formula	space group	case	theory	remark	result	lab value
(10-10) 1T-PdTe2 surface	-	film thickness 10.5 Å	r2SCAN+rVV10	doubtful	mean density of states in a window of roughly ±0.2 eV centred on E_F 0.257 states/eV per atom	-
Sn3SiGeC3	#156	-	DFT (LDA)	doubtful: it includes the strain energy of another functional's geometry	ΔE_f 0.5 eV per atom	-
1T-PtSe2	#164	-	DFT-r2SCAN	-	mean density of states in a window of roughly ±0.2 eV centred on E_F 0.165 states/eV per atom	-
Ga4AlAs5	#82	neutral vacant arsenic site (next to 1 Al and 3 Ga), supercell of 30 atoms	DFT-PBE	-	average nearest-neighbor outward relaxation at the defect site -0.223 Å; greatest distance moved by any host atom 0.540 Å	-
rock salt MgO	-	-	LAK	doubtful: it includes the strain energy of another functional's geometry	ΔE_f -3.0 eV per atom	formation enthalpy = -601.7 kJ/mol (298 K, Kubaschewski thermochemical tables)
diamond cubic Si	-	-	DFT-HSE06	-	calculated energy band gap 1.2 eV	band gap = 1.1 eV (diamond structure, 0 K)
Ga6P3As2Sb	#156	neutral gallium-on-phosphorus antisite (site 2 of 3), supercell of 36 atoms	DFT-PBE	doubtful	total magnetic moment per cell 0.422 μB; maximum local spin moment 0.035 μB	-
(11-20) wurtzite SnC surface	#186	slab thickness 10.7 Å, H-passivated	DFT-PBEsol	-	distance between the slab's top and bottom atomic planes, not counting H 8.873 Å; closest contact distance among atoms other than hydrogen 2.158 Å	-
CoAg2Al5	#164	aluminum-site gallium (next to 3 Ag and 9 Al), on 1 of 20 sublattice sites	DFT-PBE	-	substitutional energy 0.1 eV	-
Ga7AlN8	#8	nitrogen-site carbon (site 2 of 8), 12.5% C-doped	DFT-PBEsol	-	length of lattice vector a 21.62 Å; b lattice parameter 3.156 Å; length of lattice vector c 5.525 Å; average bond length at the dopant site (4 nearest neighbors) 1.983 Å; per-atom volume change ΔV/V_0 1.262 %	-
SbAsI6	#146	sheet, thickness 1 layer	r2SCAN+rVV10	-	electron affinity (EA) 4.0 eV	-
(100) Cd2ZnS3 surface	#5	film thickness 18.0 Å	DFT-PBEsol	-	valence band maximum below the vacuum level 6.0 eV	-
(001) orthorhombic PdSi surface	-	film thickness 12.4 Å	rev-vdW-DF2	doubtful: it includes the strain energy of another functional's geometry	surface energy per unit area 1.8 J m-2	-
NbCo3	P63/mmc	(0001) surface, 4.1 Å film	SevenNet-0 (machine-learned potential)	-	surface energy per unit area 1.8 J m-2	-
CrGeTe2	P-3m1	(10-10) surface, 14.4 Å film	DFT (LDA)	-	total magnetic moment per atom 1.0 μ_B/atom	-
Ni2Cu5	#12	-	DFT-r2SCAN	-	average volume per atom 11 Å3/atom	-
Li3PS4	#42	phosphorus-site silicon, -0.75% biaxial strain in the (110) plane (indexed on the ordered cell), 1 in 4	PBE+D3(BJ)	doubtful: the moment doesn't fit the electron count, so bands are partly filled on this k-mesh	total magnetic moment per cell 0.629 μB; maximum local spin moment 0.063 μB	-
SiC	Imm2	under +2.25% of biaxial strain in the (110) plane	WC	-	calculated maximum gap around the Fermi energy 1.117 eV; calculated energy gap between occupied and unoccupied states 1.117 eV	unstrained SiC (α, P63mc): band gap = 3.0 eV (300 K)
Rb2SnBr3Cl3	#42	-	PET-OMat-S (machine-learned potential)	-	average volume per atom 35 Å3/atom	-
LaLuTaNbO8	#3	-	DFT-HSE06	doubtful: it includes the strain energy of another functional's geometry	alloy formation enthalpy from the P2 parent compounds Lu2TaNbO8 and La2TaNbO8 17.56 meV per atom	-
AgAlSSe	Cc	(010) surface, 4.1 Å film	DFT (LDA)	-	calculated energy band gap 2.5 eV	-
(100) BaAl4 surface	#139	film thickness 6.8 Å	DFT-PBEsol	-	mean density of states in a window of roughly ±0.2 eV centred on E_F 0.637 states/eV per atom	-
Cs5Cl3Br2	#65	neutral vacant cesium site (site 2 of 3), supercell of 30 atoms	PW91	doubtful: the moment doesn't fit the electron count, so bands are partly filled on this k-mesh	total magnetic moment per cell 0.538 μB; maximum local spin moment 0.111 μB	-
IrRhPt2O8	#47	-	MACE-MPA-0 (machine-learned potential)	doubtful: the cell and its end members may not have kept one structure	alloy formation enthalpy from the Pmmm parent compounds RhPtO4 and IrPtO4 -2.656 meV per atom	-
Mg2ZnPd	#225	-	DFT-r2SCAN	-	mean density of states in a window of roughly ±0.2 eV centred on E_F 0.289 states/eV per atom; ⟨v_F⟩ 11.67 10⁵ m/s	-
NaLiSn4As4	#2	tin-site indium (site 1 of 2), on 1 of 12 sublattice sites	DFT-PBE	-	mean density of states in a window of roughly ±0.4 eV centred on E_F 0.277 states/eV per atom	-
YSc2Al2N5	#12	-	DFT-PBE	-	average volume per atom 11 Å3/atom	-
(100) RuSeTe surface	#31	film thickness 9.9 Å	DFT-HSE06	doubtful: the step to a band edge, which was taken from another method's bands, may not hold here	valence band maximum below the vacuum level 5.5 eV	-
HfTiSn2S5Se3	#6	-	rev-vdW-DF2	-	ΔE_f -0.9 eV per atom	-
MgZnSe2	-	(11-20) film, about 8 Å thick	HSE06@PBE	-	electron affinity (EA) 3.3 eV	-
wurtzite AlAs	P63mc	(11-20) surface, 12.1 Å film	DFT-PBEsol	-	valence band maximum below the vacuum level 5.4 eV	AlAs (F-43m): ionisation energy = 6 eV
BaAgAs	#194	arsenic-site sulfur, on 1 of 8 sublattice sites	DFT-r2SCAN	-	calculated maximum gap around the Fermi energy 0.232 eV; calculated energy gap between occupied and unoccupied states 0.000 eV	-